First-principles data

With r2SCAN+D3(BJ), we obtain for NbPtS2Se2 in P-3m1 (remark: without LO-TO splitting) a highest Γ-point phonon frequency of 371 cm⁻¹. With DFT (PBEsol), we obtain for SrZrPt₂ in P4/mmm, no. 123 (remark: without LO-TO splitting) a highest Γ-point phonon frequency of 195 cm⁻¹. Calculations on Pb₄MgTeSe₄ in I4/m, no. 87 with GFN1-xTB (tight binding) (remark: without LO-TO splitting) yield a highest Γ-point phonon frequency of 188 cm⁻¹. Calculations on TiPtS₃Te in P3m1, no. 156 with rVV10 (remark: without LO-TO splitting) yield a highest Γ-point phonon frequency of 335 cm⁻¹. With HSE06 hybrid DFT, we obtain for MoCu2Au2 in P-3m1 (remark: without LO-TO splitting) a highest Γ-point phonon frequency of 228 cm⁻¹. With r2SCAN meta-GGA, we obtain for ordered ThNI₀.₇₅Br₀.₂₅ in I4mm, no. 107 (remark: without LO-TO splitting) a highest Γ-point phonon frequency of 665 cm⁻¹. With HSE06 hybrid DFT, we obtain for WAlO₄ in Cmmm, no. 65 (-1.5% uniaxial strain along [001]) (remark: without LO-TO splitting) a highest Γ-point phonon frequency of 908 cm⁻¹. Calculations on delta-WN in P-6m2, no. 187 with PET-OMAD-S (machine-learned potential) (remark: without LO-TO splitting) yield a highest Γ-point phonon frequency of 466 cm⁻¹. With HSE06 hybrid DFT, we obtain for KNaCu2Se2 in P-3m1 (-3% biaxial strain in the (0001) plane) (remark: without LO-TO splitting) a highest Γ-point phonon frequency of 237 cm⁻¹. With vdW-DF3-opt1, we obtain for BiSI in P3m1, no. 156 (remark: without LO-TO splitting) a highest Γ-point phonon frequency of 235 cm⁻¹. Experimentally, BiSI (orthorhombic paraelectric, Pnma) has a highest zone-centre phonon of 285 cm⁻¹ (film, Raman). Calculations on Ca₂ZrO₄ in Pbam, no. 55 with rigid-ion Morse (force field) (remark: without LO-TO splitting) yield a highest Γ-point phonon frequency of 767 cm⁻¹. Calculations on RbNS₃ in R3m, no. 160 with r2SCAN meta-GGA (remark: without LO-TO splitting) yield a highest Γ-point phonon frequency of 810 cm⁻¹. Calculations on MgHfN2 in Pnma with r2SCAN meta-GGA (remark: without LO-TO splitting) yield a highest Γ-point phonon frequency of 761 cm⁻¹. Calculations on Ca₂N₂F in C2/c, no. 15 with r2SCAN meta-GGA (remark: without LO-TO splitting) yield a highest Γ-point phonon frequency of 1249 cm⁻¹. Calculations on YLuPAsO₈ in I-4m2, no. 119 with r2SCAN+D3(BJ) (remark: without LO-TO splitting) yield a highest Γ-point phonon frequency of 1056 cm⁻¹. Calculations on InGa₃PBi₃ in Amm2, no. 38 with PET-MAD-S 1.6 (machine-learned potential) (remark: without LO-TO splitting) yield a highest Γ-point phonon frequency of 276 cm⁻¹. With GAM, we obtain for Ca₂TlIO₆ in R3, no. 146 (remark: without LO-TO splitting) a highest Γ-point phonon frequency of 662 cm⁻¹. With r2SCAN meta-GGA, we obtain for LaMnAsO₆ in P312, no. 149 (remark: without LO-TO splitting) a highest Γ-point phonon frequency of 729 cm⁻¹. Calculations on Gd₂BiO₂ in I4/mmm, no. 139 with HSE12 (remark: without LO-TO splitting) yield a highest Γ-point phonon frequency of 518 cm⁻¹. Calculations on ordered Rb₀.₆K₀.₄I in Immm, no. 71 with SevenNet-l3i5+D3(BJ) (machine-learned potential) (remark: without LO-TO splitting) yield a highest Γ-point phonon frequency of 150 cm⁻¹. Calculations on Ba2GaSn in Amm2 with SevenNet-l3i5 (machine-learned potential) (remark: without LO-TO splitting) yield a highest Γ-point phonon frequency of 123 cm⁻¹. With DFT (PBEsol), we obtain for ordered Cd₀.₂₅Zn₀.₇₅S₀.₇₅Te₀.₂₅ in P3m1, no. 156 (remark: without LO-TO splitting) a highest Γ-point phonon frequency of 331 cm⁻¹. Calculations on ScTaB₄ in Immm, no. 71 with DFT (PBEsol) (remark: without LO-TO splitting) yield a highest Γ-point phonon frequency of 859 cm⁻¹. With MACE-MPA-0 (machine-learned potential), we obtain for La₄NiPt₃Si₄ in C2, no. 5 (at 1 GPa) (remark: without LO-TO splitting) a highest Γ-point phonon frequency of 300 cm⁻¹.